DFT results

r²SCAN+rVV10 predicts that triclinic RuPoBr6 (space group P-1, no. 2) has a volume of 31 Å³ per atom.

r2SCAN meta-GGA gives Sr3Sn3Bi4 (space group R-3m) (no spin) a volume of 36 Å³ per atom.

r2SCAN meta-GGA predicts that tetragonal Nb2Cu2B (space group P4/m, no. 83) has a volume of 13 Å³ per atom.

r2SCAN meta-GGA gives monoclinic CaCSbF (space group Pm, no. 6) a volume of 19 Å³ per atom.

r2SCAN meta-GGA gives monoclinic FeTa2O7 (space group Cm, no. 8) a volume of 13 Å³ per atom.

HSE06 hybrid DFT gives tetragonal TaTcO4 (space group I4_1md, no. 109) a volume of 11 Å³ per atom.

r2SCAN meta-GGA predicts that Ir3O5 (space group Pmn21) has a volume of 11 Å³ per atom.

As measured, Bi (R-3m) has a volume of 35.38 Å³/atom (diffraction). r²SCAN+rVV10 gives trigonal Bi (bismuth) (space group P-3m1, no. 164) a volume of 38 Å³ per atom.

r2SCAN meta-GGA predicts that monoclinic ScFe (space group C2/m, no. 12) has a volume of 17 Å³ per atom.

r2SCAN meta-GGA gives monoclinic La6O8(O2) (space group P2_1/c, no. 14) a volume of 16 Å³ per atom.

r²SCAN+rVV10 predicts that monoclinic Cu2PF (space group C2/m, no. 12) has a volume of 13 Å³ per atom.

r2SCAN meta-GGA gives tetragonal HfTaFe4Sn2 (space group P4/mmm, no. 123) a volume of 15 Å³ per atom.

r2SCAN meta-GGA predicts that triclinic BaGeO2 (space group P1, no. 1) has a volume of 18 Å³ per atom.

r2SCAN meta-GGA gives hexagonal Au2AgGa (space group P6_3/mmc, no. 194) a volume of 17 Å³ per atom.

HSE06+D3 gives cubic Ag3CuTeSe (space group I2_13, no. 199) a volume of 20 Å³ per atom.

r2SCAN meta-GGA gives rhombohedral CsRb2Ag3Bi2 (space group R-3m, no. 166) a volume of 36 Å³ per atom.

HSE06 hybrid DFT predicts that Al5Ta2V3O14N2 (space group P1) has a volume of 10 Å³ per atom.

In the lab, RbPO3 (P21/c) shows a volume of 16.50 Å³/atom (diffraction). r2SCAN meta-GGA gives rhombohedral RbPO3 (rubidium metaphosphate) (space group R3m, no. 160) (no spin) a volume of 18 Å³ per atom.

r²SCAN+rVV10 predicts that triclinic Sc2S5 (space group P-1, no. 2) has a volume of 22 Å³ per atom.

r²SCAN+U+rVV10 gives Bi2FeO5 (space group I41/a) a volume of 14 Å³ per atom.

r²SCAN+rVV10 gives orthorhombic Pd5As3 (space group Pnma, no. 62) a volume of 16 Å³ per atom.

r²SCAN+rVV10 gives monoclinic MnRh3Sb4 (space group P2_1/c, no. 14) a volume of 19 Å³ per atom.

DFT (PBEsol) predicts that Pt4Ge (space group P4/mbm) has a volume of 15 Å³ per atom.

r2SCAN meta-GGA gives orthorhombic CoGaB (space group Pmma, no. 51) a volume of 11 Å³ per atom.

r2SCAN meta-GGA predicts that rhombohedral Si2CO6 (space group R-3, no. 148) has a volume of 15 Å³ per atom.

r2SCAN meta-GGA predicts that hexagonal MoCo3Ni3 (space group P6_3/mmc, no. 194) has a volume of 12 Å³ per atom.

r2SCAN meta-GGA predicts that cubic Fe8VS8 (space group Fm-3m, no. 225) has a volume of 17 Å³ per atom.

r²SCAN+U gives monoclinic Na2FeMoO4 (space group P2/m, no. 10) a volume of 11 Å³ per atom.

r²SCAN+rVV10 predicts that Ga2AlSbTe6 (space group P1) has a volume of 32 Å³ per atom.

r²SCAN+rVV10 predicts that VTeF (space group P42/mmc) has a volume of 20 Å³ per atom.

r2SCAN meta-GGA predicts that orthorhombic Mg3Fe4Pd6ZnAl6 (space group Pmmm, no. 47) has a volume of 14 Å³ per atom.

r²SCAN+rVV10 predicts that monoclinic Bi2ZnFeTe5 (space group Pm, no. 6) has a volume of 32 Å³ per atom.